First-principles data

BiGdS3 (Pnma, No. 62) / r2SCAN+rVV10 (remark: the magnetic order is undecided) / net magnetization 0.00 μ_B/atom
NiZrAs (Pnma, No. 62) / r2SCAN meta-GGA / atomic volume 15.3 A^3/atom
Ti11B24As (R-3m, No. 166) / r2SCAN meta-GGA / crystal density 4.58 g/cm³ / energy relative to the most stable decomposition products 143 meV/atom / cohesive energy 6.53 eV atom⁻¹ / Fermi-level density of states 0.10 per eV per atom
MoSc (P4/nmm, No. 129) / DFT (PBEsol) / formation energy 0.00 eV atom⁻¹
Cu3Pd2 (P4/mmm, No. 123), (110)-oriented surface / learned potential, on a structure that it relaxed and DFT didn't / CO adsorption energy from a machine learning potential (structure relaxed with that potential, not DFT) -1.37 eV
SrO3 (Aea2, No. 41) / HSE06 hybrid DFT / HSE06 conduction-band complexity factor 1 / HSE06 conduction-band effective mass in the light-mass direction 0.80 mₑ / m_e* (HSE06, heaviest direction) 1.58 mₑ / HSE06 minimum direct CB1–CB2 splitting near the CBM 0.34 eV / assured Fermi surface complexity factor for electrons from HSE06 1 / assured HSE06 electron DOS effective mass 1.19 mₑ
ScHfN (P3m1) / r2SCAN meta-GGA (remark: the magnetic order is undecided) / net magnetization 0.11 μ_B/atom
InNb6Ta (Pm-3, No. 200), (221)-oriented surface / r2SCAN meta-GGA / γ_surf 2.45 J/m2
In2CuAgSe4 (I-4, No. 82) / r2SCAN+rVV10 / shear elastic modulus 17 GPa / Young modulus 47 GPa
CrIn2Te4 (P-3m1, No. 164) / optB86b-vdW / atomic volume 32.7 A^3/atom
Cr3GaC2 (P63/mmc) / r2SCAN meta-GGA / crystal density 6.33 g/cm³ / energy relative to the most stable decomposition products 7 meV/atom / cohesive energy 4.81 eV atom⁻¹ / Fermi-level density of states 0.52 per eV per atom
stannite CdCu2SiTe4 (I-42m, No. 121), neutral vacancy on the Te sublattice (V_{Te}) / r2SCAN meta-GGA / ΔM_tot per vacancy 0.00 Bohr magnetons
HfPtAl (P-62m), (11-21) surface / r2SCAN meta-GGA / γ_surf 1.84 J/m2
WC-type zirconium monotelluride / r2SCAN meta-GGA / shear elastic modulus 59 GPa / Young modulus 147 GPa
rubidium hexahydroxostannate (R-3, No. 148) / r2SCAN+rVV10 / crystal density 3.93 g/cm³ / energy relative to the most stable decomposition products -29 meV/atom / cohesive energy 3.90 eV atom⁻¹
Mg11Zn24BeO36 (Fmm2) / r2SCANh / crystal density 4.83 g/cm³ / energy relative to the most stable decomposition products 55 meV/atom
HfNb3C4 (Pm-3m) / r2SCAN meta-GGA / surface formation energy of the most favourable termination of the easiest face at the C-rich extreme 1.67 J/m2 / work function Φ for the most stable facet and termination at the C-rich limit 3.42 eV
GaZr4C3 (P63/mmc, No. 194), neutral vacancy on the C sublattice (V_{C}), C-rich / r2SCAN meta-GGA / formation energy E_f 2.27 eV
CoMoTi4 (P3m1, No. 156) / r2SCAN meta-GGA / incompressibility 136 GPa
Cu4SrAs2 (R-3m, No. 166) / r2SCAN meta-GGA / crystal density 6.94 g/cm³ / energy relative to the most stable decomposition products 26 meV/atom / cohesive energy 3.71 eV atom⁻¹ / Fermi-level density of states 0.21 per eV per atom
ZnSr2O3 (C2/c, No. 15) / r2SCAN meta-GGA / atomic volume 15.1 A^3/atom
YSb3Te6 (R-3m, No. 166) / r2SCAN+rVV10 / net magnetization 0.00 μ_B/atom
Bi2PbS4 (R-3m, No. 166) / r2SCAN+rVV10 / atomic volume 26.1 A^3/atom; vs experiment: Bi2PbS4 (Pnma): volume 25.03 Å³/atom (diffraction)
Cd2MgTe3 (Cc, No. 9) / HSE06 hybrid DFT / computed E_gap 2.07 eV